Simulation summary

Q: What does GLLB-SC give for B3N2As [I-4m2] (remark: doubtful)?
A: The me* is 0.38 m0.

Q: What does DFT-LDA give for tungsten diarsenide [C2/m]?
A: The mean atomic volume is 16.4 A^3/atom.

Q: What does GGA-PBEsol give for B2 RuHf [Pm-3m]?
A: The mean atomic volume is 16.4 A^3/atom.
As measured, it has a volume of 16.90 Å³/atom (diffraction).

Q: What does GGA-PBE give for alpha-tin [Fd-3m] (+2% uniaxial strain parallel to [111])?
A: The mean atomic volume is 37.7 A^3/atom.
Experiment gives unstrained Sn (Fd-3m) a volume of 34.19 Å³/atom (diffraction).